{"formula": "chalcopyrite CuAlSe2", "sg": "I-42d", "xc": "r²SCAN", "mean atomic volume [A^3/atom]": 22, "experiment": "volume 21.54 Å³/atom (diffraction)"}
{"formula": "CuB2O4", "sg": "I-42d", "xc": "PBE+D3", "lattice constant a [angstrom]": 11.539, "cell parameter along the c axis [angstrom]": 5.652, "experiment": "a = 11.484, c = 5.62 Å (tetragonal)"}
{"formula": "HoNiSb", "sg": "F-43m", "xc": "HSE06", "lattice constant a [angstrom]": 6.283, "experiment": "a = 6.262 Å (diffraction)"}
{"formula": "epsilon-FeSi", "xc": "OFR2", "mean atomic volume [A^3/atom]": 11}
{"formula": "Na2B8O13", "sg": "P21/c", "xc": "vdW-DF2", "enthalpy of formation [eV atom⁻¹]": -2.6, "experiment": "formation enthalpy -1413.2 kcal/mol (298 K)"}
{"formula": "CrB-type ScSi", "sg": "No. 63", "xc": "HSEsol", "enthalpy of formation [eV atom⁻¹]": -0.9}
{"formula": "α-Ca", "xc": "B3LYP", "bulk modulus B0 [GPa]": 16, "experiment": "bulk modulus 17.6 GPa"}
{"formula": "InVO4", "sg": "Cmcm", "xc": "LDA", "polycrystalline shear modulus G [GPa]": 43.5, "E_iso [GPa]": 112, "Poisson coefficient ν in the isotropic approximation": 0.284, "C11 [GPa]": 214, "C12 [GPa]": 69.5, "C13 [GPa]": 81.6}
{"formula": "MoVO5", "sg": "No. 85", "xc": "optB88-vdW", "mean atomic volume [A^3/atom]": 13, "experiment": "volume 13.30 Å³/atom (diffraction)"}
{"formula": "chalcopyrite ZnGeP2", "sg": "No. 122", "xc": "optB88-vdW", "mean atomic volume [A^3/atom]": 20, "experiment": "volume 20.05 Å³/atom (diffraction)"}
{"formula": "Li2MoO6Te", "sg": "No. 14", "xc": "vdW-DF2", "lattice constant a [angstrom]": 5.484, "cell length b [angstrom]": 13.572, "cell parameter along the c axis [angstrom]": 8.599, "β [deg]": 124.67}
{"formula": "zinc-blende GaP", "sg": "No. 216", "xc": "HSE06", "polycrystalline shear modulus G [GPa]": 57.4, "E_iso [GPa]": 141, "Poisson coefficient ν in the isotropic approximation": 0.230, "C11 [GPa]": 141, "C12 [GPa]": 60.2, "C13 [GPa]": 60.2, "experiment": "shear modulus 55.3 GPa (isotropic average of measured elastic constants), Young's modulus 142 GPa, Poisson's ratio 0.305 (298 K), C11 140.5 GPa (cubic), C12 62.03 GPa (zinc blende, 300 K)"}
{"formula": "alpha-VIr", "sg": "Cmmm", "xc": "r²SCAN+rVV10", "lattice constant a [angstrom]": 5.729, "cell length b [angstrom]": 6.707, "cell parameter along the c axis [angstrom]": 2.803, "experiment": "a = 5.791, b = 6.756, c = 2.796 Å (diffraction, on the paper's own axes)"}
{"formula": "rock-salt VN", "xc": "AM05", "bulk modulus B0 [GPa]": 347, "experiment": "VN (Fm-3m): bulk modulus 267.7 GPa (film, from elastic constants measured by line-focus acoustic microscopy)"}
{"formula": "AgYbGe", "sg": "No. 189", "xc": "revPBE", "polycrystalline shear modulus G [GPa]": 29.1, "E_iso [GPa]": 75.3, "Poisson coefficient ν in the isotropic approximation": 0.292, "C11 [GPa]": 90.5, "C12 [GPa]": 37.5, "C13 [GPa]": 50.7, "experiment": "C11 61.8 GPa (hexagonal, single crystal, 4.2 K, zero field, ultrasonic phase comparison)"}
{"formula": "α-W2LuKO8", "xc": "r²SCAN0", "calculated electronic band gap [eV]": 6.3}
{"formula": "AlB2-type TiB2", "xc": "PET-OMat, Reuss's bound at 300 K, on a structure that the potential relaxed and DFT didn't", "bulk modulus B0 [GPa]": 240, "experiment": "bulk modulus 244 GPa"}
{"formula": "wulfenite (MoPbO4)", "sg": "No. 88", "xc": "LAK", "calculated minimum direct band gap [eV]": 3.39}
{"formula": "A15 V3Si", "sg": "Pm-3n", "xc": "B3LYP", "net magnetic moment μ [Bohr magnetons per atom]": 0.1}
{"formula": "C-type Sc2O3", "xc": "BLYP", "enthalpy of formation [eV atom⁻¹]": -3.7, "experiment": "formation enthalpy -1870 kJ/mol"}
{"formula": "rock-salt SrO", "sg": "Fm-3m", "xc": "RPBE", "polycrystalline shear modulus G [GPa]": 50.8, "E_iso [GPa]": 124, "Poisson coefficient ν in the isotropic approximation": 0.226, "C11 [GPa]": 138, "C12 [GPa]": 44.4, "C13 [GPa]": 44.4, "experiment": "shear modulus 59 GPa (rocksalt), Young's modulus 143 GPa (cubic, polycrystal, 293 K), Poisson's ratio 0.21, C11 160.1 GPa (cubic, single crystal, 300 K), C12 46 GPa (rocksalt)"}
{"formula": "D023 Al3Hf", "xc": "rev-vdW-DF2", "enthalpy of formation [eV atom⁻¹]": -0.4, "experiment": "formation enthalpy -148 kJ/mol, or -0.3835 eV/atom (powder, 300 K, high-temperature direct drop calorimetry)"}
{"formula": "CsIO3", "sg": "No. 160", "xc": "PBE0", "mean atomic volume [A^3/atom]": 21, "experiment": "volume 20.37 Å³/atom (296 K, diffraction)"}
{"formula": "UO2", "sg": "Fm-3m", "xc": "PET-OMat, Reuss's bound at 300 K, on a structure that the potential relaxed and DFT didn't", "bulk modulus B0 [GPa]": 178, "experiment": "bulk modulus 205.98 GPa (fluorite, 296 K, isothermal, from single-crystal constants, ultrasonic pulse)"}
{"formula": "zinc-blende BP", "sg": "No. 216", "xc": "r²SCAN+D3", "calculated minimum direct band gap [eV]": 3.62, "experiment": "BP (F-43m): smallest direct gap 4.25 eV (film, photo- and electroreflectance)"}
{"formula": "monoclinic WNiO4", "xc": "r²SCAN+rVV10", "enthalpy of formation [eV atom⁻¹]": -2.0, "experiment": "formation enthalpy -1128 kJ/mol (298 K)"}
{"formula": "VCsO3", "sg": "No. 57", "xc": "r²SCAN", "mean atomic volume [A^3/atom]": 19, "experiment": "volume 19.11 Å³/atom (diffraction)"}
{"formula": "SnCd2O4", "sg": "No. 55", "xc": "BLYP", "lattice constant a [angstrom]": 5.694, "cell length b [angstrom]": 10.294, "cell parameter along the c axis [angstrom]": 3.278, "experiment": "a = 5.546, b = 9.888, c = 3.193 Å (diffraction, on the paper's own axes)"}
{"formula": "pyrite-type PtAs2", "xc": "OFR2", "C33 [GPa]": 320, "C44 [GPa]": 77.5, "C66 [GPa]": 77.5}
{"formula": "Ni", "sg": "No. 225", "xc": "OFR2", "mean atomic volume [A^3/atom]": 10, "experiment": "volume 10.94 Å³/atom (293 K, diffraction)"}
{"formula": "rhombohedral Bi2Te3", "xc": "PET-OMAD, harmonic, on a structure that the potential relaxed and DFT didn't", "remark": "without LO-TO splitting", "top zone-centre optical mode [cm⁻¹]": 131, "experiment": "highest zone-centre phonon 137.6 cm⁻¹ (4 K, Raman scattering)"}
{"formula": "PtS", "sg": "No. 131", "xc": "HSEsol", "calculated minimum direct band gap [eV]": 1.86, "experiment": "optical gap 0.8 eV (tetragonal, B17, polycrystal)"}